Calculated properties

Q: What does GGA-PBEsol give for the (0001) surface of ilmenite-type MgGeO3 (R-3) (4.6 Å film)?
A: The electron affinity is 1.79 eV.

Task: estimate the LDA result for a neutral V_Pd center in FePd intermetallic (P6_3/mmc, #194) (simulation box of 36 atoms).
Answer: mean density of states in a window of roughly ±0.4 eV centred on E_F 0.937 states/eV per atom, spin polarization near E_F -60.37 %, cell spin magnetic moment 56.51 μ_B and largest single-site spin moment (m_max) 2.904 μ_B

Task: estimate the r²SCAN result for a neutral V_Si center (next to 1 Ge and 3 Si) in Sn3Ge4Si3 (Cm, #8) (simulation box of 30 atoms).
Answer: average outward displacement of the defect's nearest neighbors -0.530 Å and maximum change in position of a host atom 2.098 Å

Q: What does rev-vdW-DF2 give for a Hf_Y center in hexagonal Laves phase YOs2 (1 out of 12) (remark: doubtful: it includes the strain energy of another functional's geometry)?
A: The substitutional energy is -0.12 eV.

Q: What does WC give for the (010) facet of Ni2GeSi (P2_1/m, #11) (t_film = 6.8 Å)?
A: The mean density of states in a window of roughly ±0.2 eV centred on E_F is 0.438 states/eV per atom.

Task: estimate the optB88-vdW result for a two-dimensional structure of 3R-MoS2 (1 layer thick).
Answer: cleavage energy 0.47 J m-2

Task: estimate the HSE06 result for a (001)-oriented slab of magnesium oxide MgO (roughly 10 angstroms thick).
Answer: ionisation energy 6.35 eV

Task: estimate the HSE03 result for a neutral Xe_i center in sodium ytterbium sulfide NaYbS2 (R-3m, #166) (simulation box of 28 atoms) (remark: 4f levels left out).
Answer: computed largest eigenvalue gap in the neighborhood of the Fermi level 2.761 eV and computed occupied-unoccupied gap 2.761 eV
As measured, undoped NaYbS2 (R-3m) has an optical gap of 2.7 eV (roughly, at an unstated temperature, by optical absorption).